Computed values

compound & space group & case & functional & result & expt. \\
\hline
CaTiSiO5 & C2/c & - & DFT (PBEsol) & energy of formation -3.13 eV/atom & CaTiSiO5 (sphene): formation enthalpy = -2603.3 kJ/mol (298 K) \\
NiSi (nickel silicide) & Pmmn & +2.25% shear deformation between [001] and [010] & hybrid DFT (HSE06) & computed band gap 0.00 eV & unstrained NiSi (Pnma): band gap = 0 eV (a metal, no gap) \\